Simulation summary

| formula | symmetry | case | measured | theory | remark | result |
|---|---|---|---|---|---|---|
| hexagonal InNi3 | P63/mmc | - | - | r2SCAN | - | volume 12.7 Å³/atom |
| tetragonal CoGaZr4 | P4/mcc | - | - | r2SCAN | - | energy of formation -0.32 eV/atom |
| natrotantite (Na2O11Ta4) | - | - | - | r2SCAN | - | energy of formation -2.99 eV/atom |
| orthorhombic strontium orthoplumbate | Pbam | - | optical gap = 1.75 eV (roughly, at room temperature, by diffuse reflectance, on a powder) | HSE06 | - | calculated least direct gap 2.83 eV |
| monoclinic BaIn2P2 | P21/m | - | - | r²SCAN+rVV10 | - | density 5.24 g/cm³; energy above competing phases -15 meV/atom; cohesive energy 3.69 eV/atom |
| rhombohedral C4Nb3Zr | R-3m | - | - | r2SCAN | - | shear modulus 205 GPa; Young's modulus 498 GPa |
| orthorhombic MoN2Y | Pnma | temperature: 300, mass of: Mo, mass: 183.8 | - | Boltzmann equation in r²SCAN, with Mo's mass set to 183.8 | - | mean width of the phonons, as a share of their frequency, at 300 K by the Boltzmann equation in r2SCAN, with one element's mass changed 0.53 %; share of the lattice thermal conductivity that is tunnelling between modes at 300 K by the Boltzmann equation in r2SCAN, with one element's mass changed 1.03 %; share of the heat-carrying phonons' scattering that is by four-phonon collisions at 300 K by the Boltzmann equation in r2SCAN, with one element's mass changed 2.1 %; free path beyond which half of the heat is carried at 300 K by the Boltzmann equation in r2SCAN, with one element's mass changed 53.9 nm |
| orthorhombic LaNiSi2 | Cmcm | - | - | r²SCAN, from the Fermi surface | - | mean plasma frequency 4.29 eV |
| Ba2Ta15O32 | R-3 | - | - | r2SCAN | - | net moment 0.00 μB/atom |
| tetragonal PdSb3Zr2 | P-4m2 | - | - | r²SCAN+rVV10 | - | bulk modulus 110 GPa |
| tetragonal MgV4W5 | P4/mmm | - | - | r2SCAN | - | energy of formation 0.16 eV/atom |
| tetragonal CoLa2O4 | P42/ncm | (100) slab | - | r2SCAN | - | surface energy 1.04 J/m2 |
| orthorhombic In4LiSr | Cmcm | (112) slab | - | r2SCAN | - | work function 3.54 eV |
| stillwellite-type BLaO5Si | P3121 | - | - | r2SCAN | - | density 4.67 g/cm³; energy above competing phases -22 meV/atom; cohesive energy 6.84 eV/atom |
| Mg3NiO4 | Pm-3m | - | - | r²SCAN+DMFT at 600 K with no U on the anions, paramagnetic, at long wavelengths | - | long-wave refractive index by DMFT 1.80 |
| monoclinic AsInTe3 | P21/m | - | - | HSE06 | - | calculated least direct gap 0.48 eV; calculated band gap with spin-orbit coupling 0.14 eV |
| trigonal yttrium oxyselenide | P-3m1 | - | - | r2SCAN | - | energy of formation -3.42 eV/atom |
| Y2IrGe | Amm2 | - | - | r2SCAN | - | energy of formation -0.94 eV/atom |
| orthorhombic InOSc2 | Cmcm | - | - | r2SCAN | - | resistivity at 300 K of a square wire 8 nm wide in r2SCAN, with any correction for spin-orbit coupling 39.4 μΩ cm; Drude lifetime of the electrons at 300 K in r2SCAN, with any correction for spin-orbit coupling 13.7 fs; phonon-limited resistivity at 77 K by Ziman's formula in r2SCAN, with any correction for spin-orbit coupling 6.51 μΩ cm; plasma energy in r2SCAN 2.79 eV; rise of the phonon-limited resistivity with temperature at 300 K in r2SCAN, with any correction for spin-orbit coupling 0.384 % per K; ratio of the highest to the lowest resistivity by direction in r2SCAN, with any correction for spin-orbit coupling 4.46 |
| CsGaS2-mC16 | C2/c | - | - | perturbation theory (r²SCAN) | - | electronic permittivity, as AMSET was given it 3.7 |
| uzonite (tetraarsenic pentasulfide) | - | - | - | r²SCAN+rVV10 | - | calculated band gap 1.95 eV |
| cubic AgMn4Se8Zn | F-43m | temperature: 300 | - | Boltzmann equation in the hybrid HSE06 | without scattering by electrons or spins, k-mesh untested; metallic, and in good metals electrons carry most of the heat; the lattice part leaves out scattering by electrons, so may be too high | mean lattice thermal conductivity at 300 K by the Boltzmann equation in HSE06 1.73 W/(m K); lattice thermal conductivity in its worst direction at 300 K by the Boltzmann equation in HSE06 1.73 W/(m K); ratio of the best direction's lattice thermal conductivity to the worst's at 300 K by the Boltzmann equation in HSE06 1.00 |
| hexagonal FeGeNb | P-62m | - | - | r²SCAN+DMFT at 600 K with a fixed double counting, paramagnetic, with an assumed rate for phonons | - | resistivity at 600 K by DMFT 180 μΩ cm |
| wolframite-type ScTaO4 | P2/c | - | - | HSE06 | - | calculated band gap 5.83 eV |